Within HSE06, NaCaTiTaO6 (Pc) is found to have a calculated least direct gap of 4.14 eV.

Within HSE06, Ca2LaRuO6 (calcium lanthanum ruthenium oxide) (Pc) is found to have a calculated least direct gap of 2.89 eV and a calculated band gap with spin-orbit coupling of 2.83 eV.

Within HSE06, Zn4Te3Se (R3m) is found to have a calculated least direct gap of 1.58 eV, a density of 5.45 g/cm³ and an energy above competing phases of 21 meV/atom.

SmAsO4 (I41/a) was studied in HSE06 (remark: 4f levels left out), where its calculated least direct gap equals 6.17 eV and its calculated band gap with spin-orbit coupling equals 6.15 eV.

Sr4BiO7 (strontium bismuth oxide) (P21) was studied in HSE06, where its calculated least direct gap equals 2.40 eV.

InSbSe (Pm) was studied in HSE06, where its calculated least direct gap equals 1.67 eV and its calculated band gap with spin-orbit coupling equals 1.31 eV.

Within HSE06, Cu2ZnSiS4 (Pmn21) is found to have a calculated least direct gap of 2.64 eV, a density of 3.95 g/cm³ and an energy above competing phases of -24 meV/atom. In experiments on it, the smallest direct gap is 3.32 eV (wurtz-stannite, 300 K) and the density is 3.97 g/cm³ (orthorhombic wurtz-stannite, calculated from X-ray cell).

SnVO4 (C2/m) was studied in HSE06, where its calculated least direct gap equals 2.27 eV.

Within HSE06, MgCdZn2Te4 (magnesium cadmium zinc telluride) (I-4) is found to have a calculated least direct gap of 2.25 eV.

Within HSE06, Ga2ZnTeS3 (P2/m) is found to have a calculated least direct gap of 1.32 eV.

Within HSE06, In4Sn3O12 (P-1) is found to have a calculated least direct gap of 2.86 eV, a calculated band gap with spin-orbit coupling of 2.83 eV, a density of 7.27 g/cm³ and an energy above competing phases of 46 meV/atom. Measurements on In4Sn3O12 (R-3) find an optical gap of 3.5 eV (rough estimate from transmission spectrum, degenerate n-type sputtered film, optical transmission). Measurements on In4Sn3O12 (alloy, R-3) find an optical gap of 3.8 eV (film, UV absorption edge). Measurements on In4Sn3O12 (rhombohedral, R-3) find a density of 7.303 g/cm³ (calculated from X-ray cell).

Within HSE06, calcite-type InBO3 is found to have a calculated least direct gap of 5.19 eV and a calculated band gap with spin-orbit coupling of 4.70 eV. Measurements on it find a band gap of 5.4 eV (powder).